Computed values

Formula; Symmetry; System; Theory; Remark; Calculated band gap Eg [eV]; experiment
ZrTaC(1 1 0) surface; C2/m; film thickness 6.1 Å; HSE06; -; 0.00; -
In2Ga3P5(1 0 0) surface; I-4m2; film thickness 4.0 Å; HSE06; -; 2.26; "Ga0.6In0.4P (alloy, F-43m): band gap = 1.85 eV (approximate; 30-35 nm film made by In ion implantation of GaP(111) and annealing)"
In4AlPSb4(0 1 0) surface; Imm2; film thickness 11.2 Å; r²SCAN; -; 0.73; -
Ti2NbC2N; I4mm; (110) surface, 13.0 Å film; HSE06; -; 0.00; -
Rb2WBr6; Fm-3m; -; optB88-vdW; -; 0.00; -
Ti2Co2NiSi4(11-20) surface; P-3m1; film thickness 3.8 Å; HISS; -; 0.00; -
Hf3ZrTi2Ge3; Amm2; -; PBEsol; -; 0.00; -
Ge5Si3C2; Imm2; -; r²SCAN; -; 0.00; -
Zr3S5Te; R3; -; CAM-B3LYP; -; 3.97; -
antifluorite lithium sulfide(1 1 0) surface; -; film thickness 22.1 Å; SCAN; -; 3.98; -
Fe3Ni2(1 0 0) surface; Pmna; film thickness 4.0 Å; HSE06; -; 0.00; -
V5Pd7(1 0 0) surface; C2/m; film thickness 4.1 Å; HSE06; -; 0.00; -
SrRu2Ge2(0 1 0) surface; Fddd; film thickness 7.8 Å; LDA; -; 0.00; -
Hg2GeTe4; C2; -; BLYP+D3; doubtful: the gap is so narrow that the bands may be crossed or inverted; 0.12; Hg2GeTe4 (I-4): band gap = 0.4 eV (polycrystal, Goldsmid-Sharp estimate from the measured Seebeck maximum)
CaNbIr2Al(1 0 0) surface; I-4m2; film thickness 8.3 Å; PBEsol; -; 0.00; -
Ir5Co4; I4/mmm; -; HSE06; not the ground state; 0.00; -
Al4PAs2Sb; I-4; -; PBE0; -; 2.32; -
Sr2CrN3; P-1; -; HISS; -; 2.49; -
YNiZn3; P21/m; (010) surface, 8.0 Å film; PBEsol; -; 0.00; -
V4Ru4Ir5; I4/m; -; HSE12s; -; 0.00; -
Ru3PtGeSi3; P4mm; -; r²SCAN; -; 0.00; -
AlB3N4(11-20) surface; R3m; film thickness 4.0 Å; HSE12; -; 2.48; -
Ga3B2NP4; R3m; (11-20) surface, 3.4 Å film; WC; -; 1.80; -
HfCu2In; Fm-3m; (110) surface, 6.7 Å film; LDA; -; 0.00; -
Fe2PtNi9; Cmmm; -; PBEsol; -; 0.00; -
CdHg4ZnS6(0 1 0) surface; Cm; film thickness 18.4 Å; HSE06; -; 1.43; -
MnSn2O2Cl2; C2/m; two-dimensional structure, 2 monolayers; HSE06; not the ground state; 2.90; -
AcCuF6; R-3m; -; HSE12; -; 4.22; -
GdNi4Si; Cmmm; -; HSE06; -; 0.00; -
IrRhNi2(1 0 0) surface; I-4m2; film thickness 5.4 Å; PBEsol+DMFT; -; 0.00; -
CsCl-type ScPt; -; -; HSE06; -; 0.00; band gap = 0 eV (CsCl type, a metal, no gap)
Sn4GeSiC2; Pm; -; r²SCAN; -; 0.00; -